{"formula": "NaCl", "sg": "P63/mmc", "lab value": "NaCl (halite, Fm-3m): static permittivity = 5.9 (100 Hz to 10 MHz)", "xc": "DFT-PBE", "static dielectric constant": 7.0}
{"formula": "ordered KCdP₀.₅Sb₀.₅", "sg": "P3m1, No. 156", "xc": "PW91", "remark": "doubtful: it includes the strain energy of another functional's geometry", "formation energy [eV per atom]": -0.31}
{"formula": "sulvanite-type TaCu₃Se₄", "sg": "P4̄3m, No. 215", "case": "-1.5% axial strain in the [111] direction", "lab value": "unstrained TaCu3Se4 (P-43m): band gap = 2.36 eV (powder, optical measurement)", "xc": "hybrid DFT (HSE06)", "computed band gap [eV]": 2.53}
{"formula": "PbCaNb2O6", "sg": "P4/mmm", "xc": "MACE-MPA-0 (machine-learned potential)", "shear modulus (Hill average) [GPa]": 50.70, "Young's modulus (Hill average) [GPa]": 138.4, "elastic constant C11 [GPa]": 306.6, "elastic constant C12 [GPa]": 115.3, "elastic constant C13 [GPa]": 101.9, "elastic constant C33 [GPa]": 293.4}
{"formula": "Mn₃As₄O₆F₆", "sg": "I4̄3m, No. 217", "xc": "PBE+U", "largest spin moment on one atom [μB]": 4.660}
{"formula": "AlHf₆C₇", "sg": "R3̄m, No. 166", "xc": "DFT-PBE", "density [g/cm³]": 11.48, "mean distance to the nearest neighbour [Å]": 2.293, "lattice constant a [Å]": 3.273, "lattice constant c [Å]": 55.31, "mean distance from the Al site to its 6 nearest neighbours [Å]": 2.245}
{"formula": "SnAu", "sg": "P6₃/mmc, No. 194", "case": "with the lattice vectors of PtSn", "xc": "CHGNet 0.3.0 (machine-learned potential)", "remark": "doubtful: it relaxed to a cell whose proportions differ from the given one's by over 8%", "lowest optical phonon at the zone centre (negative if imaginary) [cm⁻¹]": 67.22}
{"formula": "ordered VW₀.₅Mo₀.₅Se₄", "sg": "P6̄m2, No. 187", "case": "with the lattice vectors of V₂WMoS₈", "xc": "LDA+U", "density of states within about 0.4 eV of the Fermi level [states/eV per atom]": 0.145, "spin polarisation near the Fermi level [%]": -25.25, "largest spin moment on one atom [μB]": 1.089}
{"formula": "osbornite (TiN)", "case": "biaxially strained by +2.4% in the (111) plane", "xc": "DFT (LDA)", "density of states within about 0.2 eV of the Fermi level [states/eV per atom]": 0.424, "mean Fermi velocity [10⁵ m/s]": 6.920}
{"formula": "ZrO2", "sg": "P42/nmc", "case": "+3.6% biaxial strain in the (001) plane", "xc": "DFT-PBEsol", "strain normal to the (001) plane [%]": -1.215}
{"formula": "CdLaLiSb₂", "sg": "Pmmm, No. 47", "xc": "AM05", "volume [Å³ per atom]": 25.6}
{"formula": "4H-Ge", "sg": "P6₃/mmc, No. 194", "case": "biaxially strained by -1.5% in the (0001) plane", "xc": "GFN1-xTB (tight binding)", "lowest optical phonon at the zone centre (negative if imaginary) [cm⁻¹]": 40.10}
{"formula": "Al₁₀WNb", "sg": "R3̄, No. 148", "case": "-1% axial strain in the [0001] direction", "xc": "DFT-PBEsol", "volume [Å³ per atom]": 15.5}
{"formula": "AlHf₂Be₂Sb", "sg": "P6̄m2, No. 187", "xc": "PET-OMAD-S (machine-learned potential)", "elastic constant C44 [GPa]": 95.48, "Poisson's ratio (Hill average)": 0.264, "longitudinal speed of sound in a polycrystal [km/s]": 4.660, "transverse speed of sound in a polycrystal [km/s]": 2.638, "elastic Debye temperature [K]": 345.8}
{"formula": "ordered GaAs₀.₅Sb₀.₅", "sg": "P3m1, No. 156", "xc": "DFT-PBE", "lowest optical phonon at the zone centre (negative if imaginary) [cm⁻¹]": 45.23}
{"formula": "TaP", "sg": "P6̄m2, No. 187", "xc": "PBE+SOC", "density of states within about 0.2 eV of the Fermi level [states/eV per atom]": 0.139}
{"formula": "WAs", "sg": "I4₁md, No. 109", "case": "with the lattice vectors of TaAs", "xc": "DFT-PBEsol", "density of states within about 0.2 eV of the Fermi level [states/eV per atom]": 0.685, "mean Fermi velocity [10⁵ m/s]": 3.834}
{"formula": "cubic TaNaO₃", "sg": "Pm3̄m, No. 221", "case": "ε = +3% along [001], all other strain components zero", "lab value": "unstrained TaNaO3 (perovskite, Pnma): band gap = 4.0 eV (approximate)", "xc": "hybrid DFT (HSE06)", "computed smallest direct gap [eV]": 4.277}
{"formula": "ZnSiN2", "sg": "R3m", "case": "at 5 GPa", "xc": "DFT (LDA)", "computed smallest direct gap [eV]": 1.177}
{"formula": "AlCl₃", "case": "two-dimensional crystal", "xc": "DFT (r2SCAN)", "remark": "without LO-TO splitting", "highest zone-center phonon [cm⁻¹]": 494}
{"formula": "PbLiH₃", "sg": "Pm3̄m, No. 221", "case": "with the lattice vectors of LiBaH₃", "xc": "DFT-PBE", "bulk modulus [GPa]": 25}
{"formula": "Ni₃CoSi₈", "sg": "Pmmm, No. 47", "case": "biaxially strained by -2% in the (001) plane", "xc": "DFT (LDA)", "density of states within about 0.4 eV of the Fermi level [states/eV per atom]": 0.208}
{"formula": "MoSn2Te6", "sg": "C2/m", "xc": "MACE-MPA-0 (machine-learned potential)", "remark": "doubtful: it includes the strain energy of another functional's geometry", "formation energy [eV per atom]": -0.12}
{"formula": "W₃Nb₂Ta", "sg": "P1, No. 1", "xc": "PET-OMat-S (machine-learned potential)", "bulk modulus [GPa]": 228}